Computed values

L10 NiCu, ε<sub>biax</sub> = -2.4% in the (001) plane; DFT (PBEsol) (remark: without LO-TO splitting); highest zone-center phonon frequency: 291 cm-1
trigonal HgPbSe<sub>2</sub> in P3m1; PBE+D3(BJ) (remark: without LO-TO splitting); highest zone-center phonon frequency: 172 cm-1
cubic lithium hydride in Fm-3m; PBE+D3 (remark: without LO-TO splitting); highest zone-center phonon frequency: 661 cm-1; vs observed: highest zone-centre phonon = 592.4 cm⁻¹
MgNiO2 in R-3m; PET-OMat-S (machine-learned potential) (remark: without LO-TO splitting); highest zone-center phonon frequency: 542 cm-1